Formula; Symmetry; System; Functional; Remark; Highest optical phonon frequency at Γ [cm-1]; experimental value
GdVO4; P2/c; in the unit cell of GdTaO4; r2SCAN; without LO-TO splitting; 824; unstrained GdVO4 (I41/a): highest zone-centre phonon = 830 cm⁻¹ (Raman)
Ta2GaC MAX phase; P63/mmc; -1.2% biaxial strain in the (0001) plane; PBEsol; without LO-TO splitting; 696; -